Simulation summary

We ran MACE-MPA-0 (machine-learned potential) on Mg2Si [Fm-3m] (remark: without LO-TO splitting) and found that its highest phonon wavenumber at q = 0 (without LO–TO splitting) is 238 cm^-1. Experimentally, it has a highest zone-centre phonon of 266.9 cm⁻¹ (300 K, infrared-active TO mode).
We ran PBE+D2 on AlBN2 [P-6m2, hexagonal] and found that its calculated E_gap is 2.3 eV.
When Sn2Zn3Pt3 [Pm, monoclinic] is calculated with BLYP (remark: doubtful: it relaxed to a cell whose proportions differ from the given one's by over 8%), the atomic volume is 19 Å3/atom.
When ZnHgS2 [P3m1, trigonal] (-1.2% (0001) biaxial strain) is calculated with PBEsol, the lowest q = 0 optical phonon frequency ν_opt (minus sign if imaginary) is 34.31 cm^-1.
When Li2PbNAs [P4/mmm] (+0.5% biaxial strain in the (001) plane) is calculated with PBE, the calculated E_gap is 0.0 eV.
We ran rev-vdW-DF2 on PdSeS [P21/c, monoclinic] (+1% (001) biaxial strain) and found that its atomic volume is 20 Å3/atom.
We ran PBEsol on CoPtNi [Imm2] and found that its unit-cell edge length a is 2.622 Å, its cell length b is 3.574 Å, its c is 7.752 Å, its D_calc is 14.30 g/cm³, its mean nearest-neighbour distance is 2.532 Å and its minimum first-shell distance around Ni is 2.528 Å.
We ran PET-MAD-S 1.6 (machine-learned potential) on In2RhLi [Fm-3m, cubic] and found that its polycrystalline longitudinal sound velocity is 4.201 km/s, its speed of sound (shear waves, polycrystal) is 2.163 km/s and its elastic-constant Debye temperature T_D is 281.4 K.
We ran SevenNet-l3i5 (machine-learned potential) on MgCdZnO3 [Cm] (remark: without LO-TO splitting) and found that its highest phonon wavenumber at q = 0 (without LO–TO splitting) is 524 cm^-1.
We ran LDA on Fe4SeTe3 [P4mm, tetragonal] (-4.5% strain along the [100] axis, no transverse cell relaxation) and found that its net spin moment is 1.1 Bohr magnetons per atom.
When InY2ScO6 [R3, rhombohedral] is calculated with PBE, the D_calc is 5.303 g/cm³, the mean nearest-neighbour distance is 2.144 Å, the unit-cell edge length a is 5.640 Å, the c is 14.79 Å and the Y-site bond length averaged over the 6 nearest neighbours is 2.300 Å.
When Ag2Mn2F7 [Imma, orthorhombic] is calculated with r2SCAN, the maximum site-projected spin moment is 4.450 μB.